Calculated properties

| crystal | space group | system | measured | functional | remark | result |
|---|---|---|---|---|---|---|
| 2H-tungsten diselenide | P6_3/mmc | [1-100]–[11-20] shear strain: +2.25% | - | HSE06+D3 | - | mean NN distance 2.506 Å; shortest bond length from W to its first coordination sphere 2.506 Å; maximum distance from W to its first-shell neighbors 2.523 Å |
| MgGa2GeN4 | I-42m | - | - | BEEF-vdW | - | C13 123.4 GPa; C33 213.8 GPa; C44 137.8 GPa; νH 0.251; polycrystalline longitudinal sound velocity 7.434 km s⁻¹; speed of sound (shear waves, polycrystal) 4.285 km s⁻¹ |
| trigonal Sc3As2S | P-3m1 | +1.2% isotropic strain within the (0001) plane | - | r²SCAN | - | volume 20 Å^3/atom |
| monoclinic MgZn4Te2Se3 | Cm | - | - | PET-OMAD-S (machine-learned potential) | - | shear modulus (VRH average) 21.98 GPa; polycrystalline Young's modulus (Hill) 57.83 GPa; νH 0.316; polycrystalline longitudinal sound velocity 4.001 km s⁻¹; speed of sound (shear waves, polycrystal) 2.076 km s⁻¹; θD from elastic constants 235.5 K |
| tetragonal W2Ge3 | I4/mmm | - | - | PET-OMat-S (machine-learned potential) | - | enthalpy of formation 0.3 eV per atom |
| tetragonal CaMg2Ag2 | I4/mmm | - | - | DFT-LDA | without LO-TO splitting | highest Γ-point phonon frequency 305 cm⁻¹ |
| rhombohedral In7P3AsSb3 | R3m | - | - | GGA-PBEsol | - | bulk modulus B 52 GPa |
| monoclinic Sc2AsSe | C2/m | - | - | DFT-LDA | - | density of states within about 0.4 eV of the Fermi energy 0.394 states/eV per atom |
| monoclinic Ba4Cd2Sb3P | Cm | - | - | HSE | - | enthalpy of formation -1.0 eV per atom |
| AgAlSe2 | P3m1 | - | AgAlSe2 (I-42d): volume 23.83 Å³/atom (diffraction) | GGA-PBEsol | - | volume 21 Å^3/atom |
| rhombohedral B4P2AsSb | R3m | - | - | r²SCAN | - | hole effective mass mh* harmonically averaged over directions 0.288 mₑ |
| rhombohedral Ag2InBiCl6 | R3 | constrained to the Na2InBiCl6 lattice | - | r²SCAN | without LO-TO splitting | highest Γ-point phonon frequency 249 cm⁻¹ |
| tetragonal CaTl2SnSe4 | I-42m | - | - | PBE0-1/3 | - | volume 30 Å^3/atom |
| orthorhombic Rb2TlKH4 | Cmmm | - | - | HSE | - | theoretical electronic band gap 2.1 eV |
| tetragonal Cs3RbCa4As2Sb2 | I4mm | - | - | GGA-PBEsol | - | speed of sound (shear waves, polycrystal) 1.649 km s⁻¹; θD from elastic constants 162.3 K |
| trigonal HfMo2SiC4 | P3m1 | constrained to the TiMo2SiC4 lattice | - | r²SCAN | - | mean NN distance 1.974 Å; average Hf-site bond length (4 nearest neighbors) 2.106 Å |